DFT results

At the DFT (r2SCAN) level, trigonal SrAs2O6 [P-31m] shows a magnetic moment of 0.00 μB per atom.
At the DFT (r2SCAN) level, Mg3In [I4/mmm] shows a formation energy of -0.11 eV per atom.
At the DFT (r2SCAN) level, Zn(SeCN)2 [P41212] shows an electronic permittivity of 3.03, a lowest optical vibration at Γ of -9 cm⁻¹ and a highest vibration at Γ, with the longitudinal shift of 2211 cm⁻¹.
At the DFT (r2SCAN) level, monoclinic Ge2O3S [C2] shows a volume of 17.9 Å³ per atom.
At the DFT (r2SCAN) level, tetragonal KWO2N [P4mm] shows a volume of 14.7 Å³ per atom.
According to r2SCAN+rVV10, tetragonal Tl2PtSiSe4 [I4/mcm] has a magnetic moment of 0.00 μB per atom.
Measurements on TiSi2 (Fddd) find a plasma energy of 4.2 eV (Drude fit to optical constants). According to DFT (r2SCAN), C49 titanium disilicide [Cmcm] has a phonon-limited resistivity at 300 K along the best direction in r2SCAN of 13.06 μΩ cm, a ratio of the highest to the lowest resistivity by direction in r2SCAN of 2.86, a phonon-limited resistivity at 77 K by Ziman's formula of 1.02 μΩ cm, a rise of the phonon-limited resistivity with temperature at 300 K in r2SCAN of 0.438 % per K, a Drude lifetime of the electrons at 300 K in r2SCAN of 26.0 fs and a plasma energy in r2SCAN of 3.32 eV.
At the phonons alone in r2SCAN, at 300 K level, tetragonal ThTc2Si2 [I4/mmm] shows a mean free path of electrons at 300 K in r2SCAN of 3.4 nm.
At the DFT (r2SCAN) level, hexagonal TiBeB [P63/mmc] shows a density of 3.87 g/cm³, an energy above competing phases of 86 meV/atom, a cohesive energy of 5.49 eV/atom and a states at Fermi level of 0.29 per eV per atom.
According to DFT (r2SCAN), CsHfO(BO3) [P-62m] has a density of 6.21 g/cm³, an energy above competing phases of 47 meV/atom and a cohesive energy of 6.49 eV/atom.
According to DFT (r2SCAN), cubic Ca4Ru7Sb6 [Im-3m] has a density of 8.03 g/cm³, an energy above competing phases of 148 meV/atom, a cohesive energy of 4.41 eV/atom and a states at Fermi level of 0.72 per eV per atom.
According to DD-r2SCANH with spin-orbit coupling, monoclinic TlAu(CN)4 [C2/m] has a calculated band gap of 6.64 eV.
According to DFT (r2SCAN), hexagonal ScBeSi [P63/mmc] has a density of 3.01 g/cm³ and a states at Fermi level of 0.41 per eV per atom.
At the DFT (r2SCAN) level, Mg2Hg [Pnma] shows a share of sunlight that a flat surface absorbs of 21 %, a plasmonic quality −ε1/ε2 at 633 nm of 0.92, a reflectance at 633 nm of 77 % and a transmittance of daylight through a film 10 nm thick of 16 %.
According to DFT (r2SCAN), tetragonal Hf2Cu [I4/mcm] has a formation energy of -0.09 eV per atom.
According to DFT (r2SCAN), monoclinic Al4CrO5(OH)5 [Cm] has a largest atomic moment of 2.40 μB, a magnetisation of 0.00 T and a lead of parallel spins over the best other order of -2 meV per magnetic atom.
At the r2SCAN+rVV10 level, NH4InBr2 [Pmm2] shows a volume of 15.8 Å³ per atom.
At the PBEsol, from the optical spectrum level, hexagonal barium azide [P63/m] (wavelength: 800, thickness: 10) shows a plasma energy of the free electrons of 1.26 eV.
According to r2SCAN+rVV10, Tl2TiO3 [Pnma] has a formation energy of -2.08 eV per atom.
At the hybrid DFT (HSE06) level, rhombohedral AuSiP [R-3m] shows a calculated least direct gap of 1.62 eV and a density of 6.95 g/cm³.
According to time-dependent LDA, rhombohedral AlSi6P [R3m] has a main peak of electron energy loss by TDDFT of 16.5 eV.
According to PBEsol, harmonic, tetragonal Ra2SrF6 [I4/mmm] has a lowest optical phonon at Γ (negative if imaginary) by PBEsol of 56 cm⁻¹, a highest phonon at Γ without the LO shift by PBEsol of 331 cm⁻¹, a lowest phonon among the waves that double the cell (negative if imaginary) by PBEsol of 31 cm⁻¹, a most imaginary phonon (negative, or 0 if there is none) by PBEsol of 0 cm⁻¹, a top of the phonon spectrum by PBEsol of 335 cm⁻¹ and a mean phonon frequency by PBEsol of 175 cm⁻¹.
According to DFT (r2SCAN), rock-salt yttrium arsenide has a resistivity at 300 K of a square wire 8 nm wide in r2SCAN of 132.9 μΩ cm.
According to DFT (PBEsol), Ba2RhO4 [I4/mmm] (wavelength: 633, thickness: 200) has a redness a* of 6, a yellowness b* of 0.00, a chroma C* of 6, a share of sunlight that a flat surface absorbs of 70 %, a transmittance of daylight through a film 200 nm thick of 3 % and a width of the hyperbolic range of photon energy of 0.86 eV.